formula	space group	case	experiment	functional	remark	result
Li<sub>2</sub>TbYTe<sub>4</sub>	C2/m	-	-	r2SCAN+rVV10	4f moments left out	net magnetization 0.00 μ_B/atom
Ti<sub>8</sub>C<sub>2</sub>N<sub>5</sub>	P4<sub>1</sub>2<sub>1</sub>2	-	-	r2SCAN	-	ΔE<sub>f</sub> -1.67 eV per atom
Fe<sub>2</sub>VSi	P4<sub>2</sub>/mmc	-	-	r2SCAN	-	density ρ 6.68 g/cm3; E<sub>compound</sub> − E<sub>competing</sub> phases 36 meV/atom; E<sub>coh</sub> 5.00 eV per atom; DOS(E<sub>F</sub>) 0.61 per eV per atom
BaTi<sub>8</sub>NbGa<sub>26</sub>AlO<sub>5</sub>	I4mm	-	-	r2SCAN	-	shear elastic modulus 85 GPa; Young modulus 207 GPa
(130)-oriented Ti<sub>4</sub>SiN<sub>2</sub> surface	Cmcm	-	-	r2SCAN	-	γ<sub>surf</sub> 1.69 J m-2
(01-11)-oriented Ir<sub>3</sub>Si<sub>2</sub> surface	P-3m1	-	-	r2SCAN	-	γ<sub>surf</sub> 2.28 J m-2
(110)-oriented Cu<sub>2</sub>GaO<sub>4</sub> surface	I4<sub>1</sub>/amd	-	-	r2SCAN	-	work function Φ 6.22 eV
LiAlSi<sub>2</sub>As<sub>4</sub>	Pc	-	-	r2SCAN	-	average volume per atom 21.8 Å³/atom
(0001)-oriented Y<sub>5</sub>Si<sub>3</sub> surface	P6<sub>3</sub>/mcm	-	-	r2SCAN	on (0001), with the saddle 0.15 eV below the gas	energy barrier for dissociating gaseous H<sub>2</sub> on the surface (r²SCAN) 0 eV
(112)-oriented DyUO<sub>4</sub> surface	I4<sub>1</sub>/amd	-	-	r2SCAN	-	γ<sub>surf</sub> 0.75 J m-2
Na<sub>2</sub>MgGeO<sub>4</sub>	I-4	-	-	HSE06	-	calculated band-gap energy 5.22 eV
V	Pm-3m	ISPIN = 1	V (Im-3m): volume 13.85 Å³/atom (300 K, diffraction)	r2SCAN	-	average volume per atom 13.4 Å³/atom